Simulation summary

| Compound | Space group | System | Theory | Remark | Result | lab value |
|---|---|---|---|---|---|---|
| trigonal Au₉Pd₂Li | No. 164 | - | r2SCAN+rVV10 | - | calculated band gap 0.0 eV | - |
| Ba3In2O6 | I4/mmm | +2% biaxial strain in the (110) plane | DFT-PBEsol | - | calculated band gap 0.8 eV | unstrained Ba3In2O6 (tetragonal, I4/mmm): band gap = 2.8 eV (powder) |
| hexagonal In₃Co₂Hf₃ | No. 189 | - | DFT (LDA) | - | electronic density of states near the Fermi level (within about 0.2 eV) 0.513 states/eV per atom | - |
| CsMgBeCl5 | P1 | - | DFT-HSE06 | - | calculated smallest valence-to-conduction band gap at the same k-point 6.649 eV | - |
| orthorhombic Rh₅Nb | No. 65 | - | HISS | - | calculated band gap 0.0 eV | - |
| tetragonal GaIn₂As₃ | No. 119 | - | DFT-PBEsol | without LO-TO splitting | top zone-centre optical mode 241 cm⁻¹ | - |
| trigonal ordered ZrS₁.₅Te₀.₅ | No. 156 | +1% isotropic strain within the (0001) plane | DFT (LDA) | - | electronic density of states near the Fermi level (within about 0.2 eV) 0.252 states/eV per atom | - |
| MgScHf2N | P4/mmm | - | optB88-vdW | - | formation energy from the elements -0.9 eV per atom | - |
| tetragonal ordered ZnS₀.₈Te₀.₂ | No. 82 | - | DFT-PBEsol | without LO-TO splitting | top zone-centre optical mode 326 cm⁻¹ | - |
| tetragonal Pt₈Ta | No. 139 | - | r2SCAN+SOC | - | average volume per atom 15 A^3/atom | - |
| tetragonal Fe₄LaSr₃C₄ | No. 107 | - | DFT-PBEsol | - | incompressibility 63 GPa | - |
| orthorhombic HgCd₂MgSe₄ | No. 38 | - | r2SCAN+D3(BJ) | - | calculated band gap 0.8 eV | - |